SCAN gives H1 P1 Zn2 in P6̄m2 (under an applied pressure of 4 GPa) (remark: doubtful: the average over energy may be far from the value at the Fermi level itself, and can even change the other way) an average DOS within approximately ±0.2 eV of the Fermi level of 0.041 states/eV per atom.

DFT (r2SCAN) predicts that F1 Mo1 Sb1 in P6̄m2 has an average DOS within approximately ±0.2 eV of the Fermi level of 0.775 states/eV per atom, a spin polarization near the Fermi level of 54.97 % and a maximum atom-resolved spin moment of 1.778 μ_B.

DFT (PBE) gives a 2D sheet of Se4 V1 W1 (in the unit cell of MoWSe₄) an average DOS within approximately ±0.2 eV of the Fermi level of 0.601 states/eV per atom and a maximum atom-resolved spin moment of 0.385 μ_B.

DFT (PBE) predicts that Ni in Fm3̄m has an average DOS within approximately ±0.2 eV of the Fermi level of 1.575 states/eV per atom, a mean Fermi velocity ⟨vF⟩ of 2.962 10⁵ m/s, a spin polarization near the Fermi level of -78.39 % and a maximum atom-resolved spin moment of 0.683 μ_B. Experiment gives it an ordered moment of 0.6 μB (for Ni, reduced to saturation at 0 K).

revTPSS gives SiSn in P63/mmc an average DOS within approximately ±0.2 eV of the Fermi level of 0.542 states/eV per atom and a mean Fermi velocity ⟨vF⟩ of 9.935 10⁵ m/s.

PW91 predicts that Ru3Ir2Co in P-3m1 (+1.5% uniaxial strain along [0001], other dimensions held) has an average DOS within approximately ±0.2 eV of the Fermi level of 1.075 states/eV per atom, a spin polarization near the Fermi level of -10.20 % and a maximum atom-resolved spin moment of 1.404 μ_B.

DFT (r2SCAN) predicts that Ge9C in R3m has an average DOS within approximately ±0.2 eV of the Fermi level of 0.066 states/eV per atom.

DFT (PBE) gives RuSTe in Cm an average DOS within approximately ±0.2 eV of the Fermi level of 0.590 states/eV per atom.

DFT-LDA gives Bi1 Cs1 O3 in Pm3̄m (uniaxial strain ε = -1.6% along [001]) (remark: doubtful) an average DOS within approximately ±0.2 eV of the Fermi level of 0.661 states/eV per atom.

AM05 predicts that Bi1 Ga1 Ni3 in P6̄m2 has an average DOS within approximately ±0.2 eV of the Fermi level of 0.642 states/eV per atom.

DFT-LDA predicts that Hf2 S5 Se1 Ta1 in Cm has an average DOS within approximately ±0.2 eV of the Fermi level of 0.298 states/eV per atom.

DFT (r2SCAN) gives Lu in P63/mmc (-2.25% uniaxial strain along [0001]) an average DOS within approximately ±0.2 eV of the Fermi level of 1.583 states/eV per atom, a mean Fermi velocity ⟨vF⟩ of 3.219 10⁵ m/s and a σ_uniaxial (tensile > 0) of -2.125 GPa.